PBE+D3(BJ) predicts that NbPI (P-6m2) has a mass per unit volume of 6.469 g/cm3, an average nearest-neighbor distance of 2.657 Å, a cell parameter a of 3.547 Å, a unit cell dimension c of 11.82 Å and a mean I-site bond distance (CN = 3) of 2.814 Å.

PBEsol predicts that Y₂O₂Se (I4/mmm) has a mass per unit volume of 5.591 g/cm3, an average nearest-neighbor distance of 2.414 Å, a cell parameter a of 3.789 Å, a unit cell dimension c of 11.95 Å and a mean Y-site bond distance (CN = 4) of 2.201 Å.

PBEsol gives MgRh₂Al (Fm-3m) a mass per unit volume of 7.788 g/cm3, an average nearest-neighbor distance of 2.611 Å, a cell parameter a of 6.030 Å and a mean Rh-site bond distance (CN = 8) of 2.611 Å.

PBE gives Mg₂TiSiO₆ (R3) a mass per unit volume of 3.760 g/cm3, an average nearest-neighbor distance of 1.872 Å, a cell parameter a of 4.962 Å, a unit cell dimension c of 13.71 Å and a mean Ti-site bond distance (CN = 6) of 1.983 Å.

r2SCAN gives Mo₃Ir (Pm-3n) (under biaxial strain of +0.75% in the (110) plane) a mass per unit volume of 12.86 g/cm3, an average nearest-neighbor distance of 2.561 Å, a minimum distance from Ir to its nearest neighbors of 2.769 Å, a first-shell Ir bond distance (max.) of 2.797 Å and a lattice strain Δd/d_0 of the (110) planes of -0.728 %.

PBEsol predicts that B2 WMo has a mass per unit volume of 15.01 g/cm3, an average nearest-neighbor distance of 2.719 Å, a cell parameter a of 3.140 Å and a min. NN distance for W of 2.719 Å.

PBE gives W₄Pt₃ (I4mm) a mass per unit volume of 19.77 g/cm3, an average nearest-neighbor distance of 2.744 Å, a cell parameter a of 2.747 Å, a unit cell dimension c of 29.41 Å and a mean Pt-site bond distance (CN = 14) of 2.967 Å.

r2SCAN gives Zr3Au4 (R-3) a mass per unit volume of 12.86 g/cm3, an average nearest-neighbor distance of 2.797 Å, a cell parameter a of 12.86 Å, a unit cell dimension c of 5.746 Å and a mean Zr-site bond distance (CN = 10) of 2.985 Å.

PBE predicts that α-Cs₃Sb₂Cl₉ (P-3m1) has a mass per unit volume of 3.183 g/cm3, an average nearest-neighbor distance of 2.877 Å, a cell parameter a of 7.810 Å, a unit cell dimension c of 9.494 Å and an avg. 1NN shell distance (Cl site) of 2.681 Å. In experiments on Cs3Sb2Cl9 (P-3m1), a = 7.633, c = 9.345 Å.

PBE gives K₂AgAlCl₆ (Fm-3m) (under biaxial strain of +0.8% in the (001) plane) a mass per unit volume of 2.684 g/cm3, an average nearest-neighbor distance of 2.635 Å, a minimum distance from Ag to its nearest neighbors of 2.684 Å, a first-shell Ag bond distance (max.) of 2.759 Å and a lattice strain Δd/d_0 of the (001) planes of -0.759 %.

r2SCAN gives m-HfO₂ a mass per unit volume of 10.24 g/cm3, an average nearest-neighbor distance of 2.066 Å, a cell parameter a of 5.093 Å, a unit cell dimension b of 5.159 Å, a unit cell dimension c of 5.270 Å and a β (conventional cell) of 99.48 degrees. As measured, it has a density of 10.108 g/cm³ (monoclinic, baddeleyite type, 298 K, X-ray density) and a = 5.116, b = 5.172, c = 5.295 Å (on the paper's own axes).

PBEsol gives Co9Al2Ge (P-3m1) a mass per unit volume of 8.306 g/cm3, an average nearest-neighbor distance of 2.481 Å, a cell parameter a of 4.984 Å, a unit cell dimension c of 6.105 Å and a mean Co-site bond distance (CN = 12) of 2.492 Å.

PBE gives TaSiC₂ (R3m) a mass per unit volume of 7.796 g/cm3, an average nearest-neighbor distance of 1.969 Å, a cell parameter a of 3.210 Å, a unit cell dimension c of 16.68 Å and a mean Ta-site bond distance (CN = 4) of 2.086 Å.

PBEsol gives Sn₂Sc₂SeTe₄ (Cm) a mass per unit volume of 5.743 g/cm3, an average nearest-neighbor distance of 2.847 Å, a cell parameter a of 13.04 Å, a unit cell dimension b of 5.958 Å, a unit cell dimension c of 9.378 Å and a β (conventional cell) of 133.3 degrees.

PBE+D3(BJ) predicts that TaReS₃Te (P3m1) has a mass per unit volume of 8.293 g/cm3, an average nearest-neighbor distance of 2.481 Å, a cell parameter a of 3.350 Å, a unit cell dimension c of 12.17 Å and a mean Ta-site bond distance (CN = 6) of 2.612 Å.

rev-vdW-DF2 predicts that TaWTe₄ (P-6m2) has a mass per unit volume of 9.252 g/cm3, an average nearest-neighbor distance of 2.770 Å, a cell parameter a of 3.604 Å, a unit cell dimension c of 13.96 Å and a mean W-site bond distance (CN = 6) of 2.749 Å.